First-principles data

tetragonal Sn2InAg (space group P4/mmm, #123); DFT (LDA); lowest optical phonon at the zone centre (negative if imaginary) 34.27 cm⁻¹
rhombohedral Mo2TaTiO6 (space group R3, #146); DFT (r2SCAN); theoretical band gap 0.00 eV
Ba3PbTa2O9 (space group P-3m1); MN15; theoretical band gap 5.25 eV
rhombohedral AlGa2BSb4 (space group R3m, #160); DFT (r2SCAN); density 5.241 g/cm³; mean distance to the nearest neighbour 2.516 Å; lattice constant a 4.196 Å; lattice constant c 41.41 Å; mean distance from the Sb site to its first shell of neighbours 2.572 Å
cubic Na6OTe2 (space group Fm-3m, #225); evGW0@PBEsol; theoretical band gap 1.71 eV
tetragonal Sn3Se2 (space group I4/mmm, #139); r²SCAN+rVV10 (remark: without LO-TO splitting); highest zone-center phonon frequency 145 cm-1
tetragonal platinum(II) sulfide, uniaxially strained by -1.5% along [100], zero transverse strain; BEEF-vdW (remark: without LO-TO splitting); highest zone-center phonon frequency 447 cm-1
triclinic SnCdCu2S2TeSe (space group P1, #1); hybrid DFT (HSE06); hole mass (harmonic mean over directions) 0.295 m_e; energy of mixing from Cu2CdSnS2Se2 and Cu2CdSnS2Te2 in the C2 structure 5.511 meV/atom
triclinic NO2 (nitrogen dioxide) (space group P-1, #2), P = 8 GPa; HSE06+D3; volume 9.9 Å³/atom; vs measured: NO2 (P21/c) at ambient pressure: volume 13.54 Å³/atom (228 K, diffraction)
orthorhombic Al2GeO5 (space group Cmcm, #63); LAK; theoretical smallest direct gap 5.148 eV
trigonal Nb2WTaS8 (space group P3m1, #156); r²SCAN+D3(BJ); formation energy -1.19 eV/atom
Zr2Zn3Ga (space group Pmm2); optB88-vdW; density of states within about 0.2 eV of the Fermi level 0.537 states/eV per atom
rhombohedral Al4In3As7 (space group R3m, #160); vdW-DF-cx (remark: doubtful: it includes the strain energy of another functional's geometry); formation energy -0.30 eV/atom
monoclinic Ge2STe (space group Cm, #8), +1% equibiaxial strain in (001); PET-MAD-S 1.6 (machine-learned potential) (remark: doubtful: it relaxed to a cell whose proportions differ from the given one's by over 8%); energy relative to the unstrained cell 0.739 meV/atom; mean in-plane stress, positive in tension 0.453 GPa
rhombohedral Cu6TeSe6 (space group R-3m, #166); WC; density of states within about 0.4 eV of the Fermi level 0.450 states/eV per atom
rhombohedral B2PN (space group R3m, #160); DFT (LDA); lowest optical phonon at the zone centre (negative if imaginary) 294.4 cm⁻¹